When α-sodium iridate is calculated with r²SCAN (remark: the magnetic order is undecided), the largest atom-resolved magnetic moment is 0.45 μ_B, the saturation magnetic polarisation Js is 0.17 T, the absolute DOS spin polarization at EF is 100 % and the energy of the lowest non-ferromagnetic order relative to the ferromagnetic state is -1 meV per magnetic atom. Experimentally, it has an ordered moment of 0.22 μB (for Ir, at a low temperature, by neutron diffraction, on a single crystal).

We ran r²SCAN on HfVGe in I4/mmm and found that its largest atom-resolved magnetic moment is 1.13 μ_B, its saturation magnetic polarisation Js is 0.00 T, its absolute DOS spin polarization at EF is 0.00 % and its energy of the lowest non-ferromagnetic order relative to the ferromagnetic state is -32 meV per magnetic atom.

When tetragonal V4O5 in I4/m is calculated with r2SCAN+U, the largest atom-resolved magnetic moment is 1.78 μ_B, the saturation magnetic polarisation Js is 0.00 T and the energy of the lowest non-ferromagnetic order relative to the ferromagnetic state is -214 meV per magnetic atom.

We ran r²SCAN on cubic Ni21Sc2B6 in Fm-3m and found that its largest atom-resolved magnetic moment is 0.42 μ_B, its saturation magnetic polarisation Js is 0.04 T, its absolute DOS spin polarization at EF is 13 % and its energy of the lowest non-ferromagnetic order relative to the ferromagnetic state is 5 meV per magnetic atom.

We ran r2SCAN+U on CuHfF6 in C2/m and found that its largest atom-resolved magnetic moment is 0.85 μ_B, its saturation magnetic polarisation Js is 0.00 T and its energy of the lowest non-ferromagnetic order relative to the ferromagnetic state is -1 meV per magnetic atom.

When VCo in I41/amd is calculated with r²SCAN, the largest atom-resolved magnetic moment is 1.16 μ_B, the saturation magnetic polarisation Js is 0.00 T, the absolute DOS spin polarization at EF is 0.00 % and the energy of the lowest non-ferromagnetic order relative to the ferromagnetic state is -21 meV per magnetic atom.

We ran r2SCAN+rVV10 on triclinic CuK6Si2O8 in P-1 and found that its largest atom-resolved magnetic moment is 0.61 μ_B, its saturation magnetic polarisation Js is 0.00 T and its energy of the lowest non-ferromagnetic order relative to the ferromagnetic state is -2 meV per magnetic atom.

When triclinic Mo2MgLa4O12 in P-1 is calculated with r2SCAN+U, the largest atom-resolved magnetic moment is 0.50 μ_B, the saturation magnetic polarisation Js is 0.00 T and the energy of the lowest non-ferromagnetic order relative to the ferromagnetic state is -2 meV per magnetic atom.

When Ti3Os in Fm-3m is calculated with r²SCAN, the largest atom-resolved magnetic moment is 1.21 μ_B, the saturation magnetic polarisation Js is 0.51 T, the absolute DOS spin polarization at EF is 8 % and the energy of the lowest non-ferromagnetic order relative to the ferromagnetic state is 82 meV per magnetic atom.

We ran HSE on trigonal FeMgAgF6 in P-31c (remark: the magnetic order is undecided) and found that its largest atom-resolved magnetic moment is 4.12 μ_B, its saturation magnetic polarisation Js is 0.00 T and its energy of the lowest non-ferromagnetic order relative to the ferromagnetic state is 0.0 meV per magnetic atom.

We ran r²SCAN on SrLaMgRuO6 in Pc and found that its largest atom-resolved magnetic moment is 1.54 μ_B, its saturation magnetic polarisation Js is 0.00 T and its energy of the lowest non-ferromagnetic order relative to the ferromagnetic state is -30 meV per magnetic atom.

We ran r2SCAN+rVV10 on rhombohedral ThTb3C2 in R-3m (remark: 4f moments left out) and found that its largest atom-resolved magnetic moment is 0.08 μ_B, its saturation magnetic polarisation Js is 0.09 T and its absolute DOS spin polarization at EF is 10 %.

We ran r²SCAN on tetragonal AlCo5Zr2B2 in P4/mbm and found that its largest atom-resolved magnetic moment is 0.63 μ_B, its saturation magnetic polarisation Js is 0.16 T, its absolute DOS spin polarization at EF is 65 % and its energy of the lowest non-ferromagnetic order relative to the ferromagnetic state is 5 meV per magnetic atom.

We ran r²SCAN on Fe5CoGa2 in R3m and found that its largest atom-resolved magnetic moment is 2.77 μ_B, its saturation magnetic polarisation Js is 1.70 T, its absolute DOS spin polarization at EF is 48 % and its energy of the lowest non-ferromagnetic order relative to the ferromagnetic state is 48 meV per magnetic atom.

When FePt5 in Cmmm is calculated with r2SCAN+rVV10, the largest atom-resolved magnetic moment is 3.55 μ_B, the saturation magnetic polarisation Js is 0.69 T, the absolute DOS spin polarization at EF is 12 % and the energy of the lowest non-ferromagnetic order relative to the ferromagnetic state is 18 meV per magnetic atom.

When LiMn(CO3)2 in P-1 is calculated with r²SCAN, the largest atom-resolved magnetic moment is 3.35 μ_B, the saturation magnetic polarisation Js is 0.00 T and the energy of the lowest non-ferromagnetic order relative to the ferromagnetic state is -10 meV per magnetic atom.

We ran r²SCAN on eta-Fe5Si3 and found that its largest atom-resolved magnetic moment is 2.45 μ_B, its saturation magnetic polarisation Js is 0.00 T, its absolute DOS spin polarization at EF is 0.00 % and its energy of the lowest non-ferromagnetic order relative to the ferromagnetic state is -11 meV per magnetic atom. In experiments on Fe5Si3 (P63/mcm), the ordered moment is 1.05 μB (D8_8 (Mn5Si3 type), for Fe, 0 K, 4d site) and the saturation magnetisation is 0.75 T.

We ran r²SCAN on cubic Co6La12Ge in Im-3 (remark: the magnetic order is undecided) and found that its largest atom-resolved magnetic moment is 0.94 μ_B, its saturation magnetic polarisation Js is 0.01 T, its absolute DOS spin polarization at EF is 3 % and its energy of the lowest non-ferromagnetic order relative to the ferromagnetic state is -15.2 meV per magnetic atom.

When tetragonal VRb2F6 in I4/mmm is calculated with r²SCAN (remark: the magnetic order is undecided), the largest atom-resolved magnetic moment is 0.76 μ_B, the saturation magnetic polarisation Js is 0.08 T and the energy of the lowest non-ferromagnetic order relative to the ferromagnetic state is 0.0 meV per magnetic atom.

We ran r²SCAN on tetragonal CuPt2Fe in P4/mmm and found that its largest atom-resolved magnetic moment is 3.50 μ_B, its saturation magnetic polarisation Js is 0.00 T, its absolute DOS spin polarization at EF is 0.00 % and its energy of the lowest non-ferromagnetic order relative to the ferromagnetic state is -142 meV per magnetic atom.

We ran r²SCAN on tetragonal GdBaSb in P4/nmm and found that its largest atom-resolved magnetic moment is 7.74 μ_B, its saturation magnetic polarisation Js is 0.95 T, its absolute DOS spin polarization at EF is 52 % and its energy of the lowest non-ferromagnetic order relative to the ferromagnetic state is 8 meV per magnetic atom.

When Sr2LuRuO6 in P21/c is calculated with HSE, the largest atom-resolved magnetic moment is 1.66 μ_B, the saturation magnetic polarisation Js is 0.00 T and the energy of the lowest non-ferromagnetic order relative to the ferromagnetic state is -25 meV per magnetic atom. As measured, it has an ordered moment of 2.1 μB (powder, for Ru, neutron diffraction).

When orthorhombic Ga3Mn5 in Cmmm is calculated with r²SCAN, the largest atom-resolved magnetic moment is 3.54 μ_B, the saturation magnetic polarisation Js is 0.00 T, the absolute DOS spin polarization at EF is 0.00 % and the energy of the lowest non-ferromagnetic order relative to the ferromagnetic state is -62 meV per magnetic atom.

When cubic ScGd3O6 in Ia-3 is calculated with r²SCAN, the largest atom-resolved magnetic moment is 6.85 μ_B, the saturation magnetic polarisation Js is 0.00 T and the energy of the lowest non-ferromagnetic order relative to the ferromagnetic state is -5 meV per magnetic atom.